LaVGe3 (P63/mmc): theory against experiment

### Lattice constant c
| source | value | notes |
|---|---|---|
| r2SCAN | 5.673 Å | calculated |
| PBE | 5.666 Å | calculated |
| experiment | 5.699 Å | polycrystal, powder X-ray diffraction |

### Lattice constant a
| source | value | notes |
|---|---|---|
| r2SCAN | 6.264 Å | calculated |
| PBE | 6.308 Å | calculated |
| experiment | 6.259 Å | polycrystal, powder X-ray diffraction |